Simulation summary

As measured, PdTe2 (C6, P-3m1) has a band gap of 0 eV (a metal, no gap). At the HSE03 level, PdTe2 [Pa-3, no. 205] (remark: doubtful: the step to a band edge, which was taken from another method's bands, may not hold here) shows a calculated band gap of 0.00 eV.
At the HSE06@PBE level, Zn2GeSiN4 [Pc, no. 7] (-3% isotropic strain within the (010) plane) shows a calculated band gap of 4.45 eV.
At the DFT-PBEsol level, Au4NCl [I-4m2, no. 119] (pressure: 4 GPa) shows a calculated band gap of 0.00 eV.
Experimentally, GaP (P63mc) has a band gap of 2.19 eV (nanostructure, film, 10 K, photoluminescence excitation). At the HSE06@PBE level, wurtzite GaP shows a calculated band gap of 2.03 eV.
According to DFT-PBEsol, 4H-GeC (-2% isotropic strain within the (0001) plane) has a calculated band gap of 1.94 eV.
According to GFN1-xTB (tight binding), GeSi11 [P3m1] has a calculated band gap of 0.52 eV.
According to DFT-PBEsol, RbInPdO3 [Imm2, no. 44] (remark: doubtful) has a calculated band gap of 0.00 eV.
According to DFT-PBEsol, Sr2ZnWO6 [Fm-3m] (at 8 GPa) has a calculated band gap of 2.67 eV.
At the DFT-PBEsol level, K5AgTe3 [P-62m, no. 189] (pressure: 2 GPa) shows a calculated band gap of 1.05 eV.
According to rev-vdW-DF2, Sr2NbTiO6 [P4/mmm, no. 123] (+1.5% isotropic strain within the (100) plane) has a calculated band gap of 0.00 eV.
At the HSE03 level, ZrMo3N4 [Cmmm, no. 65] (same cell size and shape as ZrTi3N4) shows a calculated band gap of 0.00 eV.
According to GW (G₀W₀@PBE), 2H-CuInO2 (-1.2% isotropic strain within the (0001) plane) has a calculated band gap of 1.54 eV.
At the DFT-PBEsol level, Zn2SnGeO6 [R3, no. 146] (-4.5% isotropic strain within the (0001) plane) shows a calculated band gap of 1.24 eV.
At the GLLB-SC level, a sheet of ZrSSe (-1.5% biaxial strain in its plane) shows a calculated band gap of 1.49 eV.
Measurements on unstrained AsI3 (R-3) find a band gap of 2.31 eV (90 K, indirect, optical absorption). According to PBE0@PBE, AsI3 [R-3, no. 148] (uniaxially strained by +2% along [1-100], zero transverse strain) has a calculated band gap of 3.50 eV.
When Cd0.25Zn0.75S (alloy, P63mc) is measured, the band gap is 3.2 eV (film, optical absorption). According to HSE06@PBE, ordered Cd0.25Zn0.75S [P3m1, no. 156] has a calculated band gap of 2.69 eV.
According to HSE06@PBE, Mg3Al2N4 [C2/c, no. 15] has a calculated band gap of 4.05 eV.
At the DFT-PBE level, CuSbBr4 [P2/m, no. 10] (pressure: 4 GPa) shows a calculated band gap of 0.78 eV.
At the RPBE level, K2PbHfO4 [P-3m1, no. 164] shows a calculated band gap of 0.00 eV.
Experimentally, unstrained RuGe0.5Si0.5 (alloy, P213) has a band gap of 0.2 eV (electrical transport). According to DFT-HSE06, ordered RuGe0.5Si0.5 [P21, no. 4] (-1% isotropic strain within the (001) plane) (remark: doubtful: the step to a band edge, which was taken from another method's bands, may not hold here) has a calculated band gap of 0.56 eV.
As measured, AgSbSe2 (Fm-3m) at ambient pressure has a band gap of 0.58 eV (298 K). At the DFT-HSE06 level, AgSbSe2 [P3m1, no. 156] (pressure: 6 GPa) shows a calculated band gap of 0.41 eV.
When unstrained BAs (zincblende, F-43m) is measured, the band gap is 1.82 eV. At the GW (G₀W₀@PBE) level, zinc-blende BAs (applied [110]–[001] shear of +2.25%) shows a calculated band gap of 1.66 eV.
Experimentally, Mg0.5Zn0.5O (alloy) has a band gap of 4.5 eV (film, metastable solid solution). At the HSE06@PBE level, ordered Mg0.5Zn0.5O [R-3m, no. 166] (under biaxial strain of -1.5% in the (0001) plane, other dimensions fixed) shows a calculated band gap of 4.97 eV.
Experiment gives SiC (F-43m) a band gap of 2.2 eV (β (cubic, diamond-type)). At the HSE06@PBE level, 3C-SiC [F-43m, no. 216] shows a calculated band gap of 2.29 eV.